We ran DFT (LDA) on Pb1 S2 Sb1 in #194 and found that its density is 6.385 g/cm³, its mean distance to the nearest neighbour is 2.721 Å, its lattice constant a is 3.628 Å, its lattice constant c is 17.94 Å and its mean distance from the Sb site to its 6 nearest neighbours is 2.702 Å.

We ran Tersoff (force field) on ordered Ge0.75Si0.25 in #12 (+1% [001] uniaxial strain) and found that its lowest optical phonon at the zone centre (negative if imaginary) is 112.9 cm⁻¹.

We ran r2SCAN+D3(BJ) on monoclinic TaTe2 in #12 ((001) in-plane biaxial strain of -1%) and found that its lattice constant a is 14.66 Å, its lattice constant b is 3.625 Å, its lattice constant c is 9.472 Å, its density is 9.251 g/cm³, its mean distance to the nearest neighbour is 2.731 Å and its shortest distance from Ta to its first shell of neighbours is 2.662 Å. Experiment gives TaTe2 (C2/m) a = 14.76, b = 3.63, c = 9.32 Å (X-ray diffraction at room temperature, on the paper's own axes). Experiment gives unstrained TaTe2 (monoclinic, C2/m) a density of 9.4 g/cm³ (298 K).

When Ni1 Pd2 Zn1 in #123 (lattice parameters set to NiCu2Zn values) is calculated with DFT-PBEsol, the mean distance to the nearest neighbour is 2.502 Å and the mean distance from the Pd site to its 12 nearest neighbours is 2.526 Å.

When In4P3Cl3 in Cm is calculated with DFT-PBE, the density of states within about 0.2 eV of the Fermi level is 0.152 states/eV per atom.

We ran PET-OMAD-S (machine-learned potential) on Al4 Cd1 O7 in #15 (+1.2% [100] uniaxial strain) and found that its volume is 12.3 Å³/atom.

When rock-salt YSb in Fm-3m (at 2 GPa) is calculated with PET-OMAD-S (machine-learned potential), the volume is 27.8 Å³/atom. When YSb (Fm-3m) at ambient pressure is measured, the volume is 29.28 Å³/atom (diffraction).

When epsilon-InSe ((0001) in-plane biaxial strain of +1.5%) is calculated with PBE+D4, the volume is 29.7 Å³/atom.

When ordered PdSn0.5Si0.5 in #31 is calculated with PET-MAD-S 1.6 (machine-learned potential), the lowest optical phonon at the zone centre (negative if imaginary) is 81.26 cm⁻¹.

When Ag1 Li7 O4 in #8 is calculated with DFT-PBEsol, the calculated smallest direct gap is 2.139 eV.

When antiperovskite Ca3NBi in #221 is calculated with DFT-r2SCAN, the volume is 23.5 Å³/atom. Experiment gives it a volume of 23.36 Å³/atom (diffraction).

We ran DFT-r2SCAN on Cr1 Li4 Mn1 O6 in #15 and found that its largest spin moment on one atom is 2.890 μB.

When ordered SnSe0.8Te0.2 in #12 (lattice parameters set to Pb5Se4Te values) is calculated with DFT-PBEsol, the mean distance to the nearest neighbour is 3.016 Å and the mean distance from the Sn site to its 6 nearest neighbours is 3.082 Å.

When Cu2 Gd2 Pr1 in #148 is calculated with PBE+U, the volume is 25.5 Å³/atom.

We ran MACE-MPA-0 (machine-learned potential) on Ge1 Hf1 O8 Si1 Sn1 in #3 and found that its volume is 10.3 Å³/atom.

When Ni3 P8 Ti4 in #115 is calculated with DFT-PBE, the volume is 13.7 Å³/atom.

We ran DFT-PBEsol on Ba3PbTi2O9 in P4mm (at 15 GPa) and found that its hole mass (harmonic mean over directions) is 0.519 m_e.

We ran DFT-r2SCAN on CuLaTe2 in R-3m and found that its density is 6.498 g/cm³, its mean distance to the nearest neighbour is 3.030 Å, its lattice constant a is 4.471 Å, its lattice constant c is 20.27 Å and its mean distance from the La site to its 6 nearest neighbours is 3.210 Å.

We ran DFT-PBEsol on Sn1 Ta1 in #194 and found that its density is 9.314 g/cm³, its mean distance to the nearest neighbour is 2.719 Å, its lattice constant a is 4.763 Å, its lattice constant c is 5.438 Å and its mean distance from the Ta site to its 4 nearest neighbours is 2.735 Å.

We ran DFT-PBE on Sr2HfPbO6 in P4/mmm and found that its shear modulus (Hill average) is 75.52 GPa, its Young's modulus (Hill average) is 191.1 GPa, its elastic constant C11 is 274.6 GPa, its elastic constant C12 is 67.23 GPa, its elastic constant C13 is 67.99 GPa and its elastic constant C33 is 265.9 GPa.

When Hf1 O8 Si2 Zr1 in #119 (pressure: 15 GPa) is calculated with DFT-PBEsol, the calculated smallest direct gap is 5.545 eV.

When ordered Sn0.5Ge0.5 in #166 ((11-20) in-plane biaxial strain of -3%) is calculated with PET-OMat-S (machine-learned potential), the energy relative to the unstrained cell is 15.35 meV/atom and the mean in-plane stress, positive in tension is -2.655 GPa.

We ran DFT-PBEsol on Ga4 W1 in #71 and found that its calculated band gap is 0.00 eV.

We ran DFT-PBE on MgCdGa in I-4m2 (on the lattice of MgCdSi) and found that its calculated band gap is 0.00 eV.